Mg₃LuSc₂N₃O₃ (C2/m); SevenNet-l3i5 (machine-learned potential); cell volume per atom 11.2 A^3/atom
Pd₆SnSb₂ (P6̄2m); r2SCAN+SOC; cell volume per atom 17.2 A^3/atom
MnCoPt₂Ni₂ (P2/m); PET-OMat-S (machine-learned potential); cell volume per atom 13.0 A^3/atom
NbRu (P4/mmm); r2SCAN meta-GGA; cell volume per atom 15.8 A^3/atom; vs experiment: volume 15.21 Å³/atom (diffraction)
BaAu₃TlIn₂ (Pm); DFT (PBEsol); cell volume per atom 24.1 A^3/atom
SrCaYO₃ (C2/m); HISS; cell volume per atom 14.6 A^3/atom
Mo₂HfTaC₂N₂ (C2/m); PET-MAD-S 1.6 (machine-learned potential); cell volume per atom 10.8 A^3/atom
Ta₆FeRu (C2/m); r2SCAN+rVV10; cell volume per atom 16.2 A^3/atom
ScAgP₂Se₆ (P3̄1c); rVV10; cell volume per atom 24.9 A^3/atom
HfZrBr4Cl2 (C2); rev-vdW-DF2; cell volume per atom 28.8 A^3/atom
Nb4MnMo (P2/m); PET-OMat-S (machine-learned potential); cell volume per atom 16.7 A^3/atom
Pu₂TaRh₉ (P3̄m1); r2SCAN meta-GGA (remark: doubtful: a missing or small moment may come from starting with too little spin, or none); cell volume per atom 15.2 A^3/atom